GaScN2 (R3m), at the lattice parameters of GaAlN2 | DFT-PBE | me* 0.26 mₑ
Cd2AuSn (F-43m) | DFT-PBEsol | formation enthalpy 0.1 eV/atom
CaCu5-type YCu5 (P6/mmm) | PET-OMAD-S (machine-learned potential) | bulk modulus 113 GPa
zincblende CdTe (F-43m), +2.4% isotropic strain within the (001) plane | DFT-PBE | computed direct band gap 0.407 eV; vs observed: unstrained CdTe (cubic, F-43m): band gap 1.44 eV (direct)
anti-NiAs-type NbN, at a pressure of 4 GPa | DFT-PBEsol | average DOS within approximately ±0.2 eV of the Fermi level 0.198 states/eV per atom | average band velocity magnitude at EF 4.816 10⁵ m/s | free-carrier plasma energy averaged over all directions 3.525 eV | Drude ħω_p (ab-plane component) 3.287 eV | intraband plasma energy for polarisation parallel to the c axis 3.959 eV | ρ × λ (directional average) 20.46 10⁻¹⁶ Ω m²; vs observed: NbN (Fm-3m): plasma energy 7.17 eV (film, 295 K, Drude-Lorentz fit to published optical spectra), plasma energy 10.6 eV (film, ellipsometry)
ZrNi2Si2 (I4/mmm) | DFT-PBEsol | average DOS within approximately ±0.2 eV of the Fermi level 0.581 states/eV per atom | isotropic shear modulus μ (Hill approximation) 87.32 GPa | isotropic Young's modulus in the Voigt–Reuss–Hill (VRH) scheme 226.4 GPa | C11 276.8 GPa | C12 112.2 GPa | C13 150.9 GPa
Y3TiN4 (Pm-3m) | DFT-PBEsol | atomic volume 13 Å^3/atom
B2NP (P-4m2) | HSE06@PBE | computed bandgap energy 1.4 eV
antifluorite Na2Se (Fm-3m), at 1 GPa | TASK | mh* (harmonic average over directions) 1.234 mₑ
V3MoAl2N2 (P3m1) | DFT-PBEsol | atomic volume 12 Å^3/atom
TiRhCoAl (P4mm) | DFT-PBEsol | atomic volume 13 Å^3/atom
CsCl-type SrCd | DFT-r2SCAN | atomic volume 33 Å^3/atom; vs observed: volume 32.07 Å³/atom (diffraction)
SrBi3 (Pm-3m) | DFT-PBEsol (remark: doubtful) | D_calc 9.566 g/cm^3
cubic CdS (F-43m) | DFT-r2SCAN | atomic volume 26 Å^3/atom; vs observed: volume 24.81 Å³/atom (diffraction)
zinc-blende BeS (F-43m) | DFT-PBEsol | atomic volume 14 Å^3/atom
NaNCO (R3m), +1% biaxial strain in the (0001) plane | DFT-r2SCAN | computed direct band gap 5.167 eV
PtRhCu6 (P-6m2) | DFT-PBE | formation enthalpy 0.0 eV/atom
fcc Ca (Fm-3m) | DFT-r2SCAN | 300 K electron mean free path 24.10 nm
GaAl2P2As (Cm) | LDA+SOC | computed bandgap energy 1.3 eV
fcc Pt | PET-MAD-S 1.6 (machine-learned potential) | isotropic shear modulus μ (Hill approximation) 29.00 GPa | isotropic Young's modulus in the Voigt–Reuss–Hill (VRH) scheme 83.25 GPa | C11 242.2 GPa | C12 201.1 GPa | C44 36.51 GPa | VRH Poisson's ratio 0.435; vs observed: shear modulus 63 GPa, Young's modulus 167 GPa (polycrystal, drawn), C11 347 GPa (fcc), C12 251 GPa (fcc), C44 76.5 GPa (fcc), Poisson's ratio 0.39 (fcc, 293 K)
LiI (Fm-3m), [001] axis strained uniaxially by -2% | DFT-PBEsol | atomic volume 25 Å^3/atom; vs observed: unstrained LiI (Fm-3m): volume 27.00 Å³/atom (diffraction)
calcite CaCO3, [0001] axis strained uniaxially by +3% | DFT-PBEsol | computed bandgap energy 5.0 eV
Nb2TiC3 (P-3m1) | vdW-DF2 | average DOS within approximately ±0.2 eV of the Fermi level 0.377 states/eV per atom
zincblende GaP | DFT-PBEsol | D_calc 4.156 g/cm^3 | ⟨dNN⟩ 2.355 Å | length of lattice vector a 5.439 Å | average nearest-neighbor distance at the 4-coordinate Ga site 2.355 Å; vs observed: density 4.13 g/cm³ (theoretical density), a = 5.45 Å (cubic, 298 K)